First-principles data

scandium aluminate in R32, rhombohedral by rigid-ion Morse (force field) => cell volume per atom 10.1 A^3/atom; vs experiment: ScAlO3 (Pnma): volume = 9.30 Å³/atom (283 K, diffraction)
Al3BiAs2O12 in C2 by PBE => cell volume per atom 15.3 A^3/atom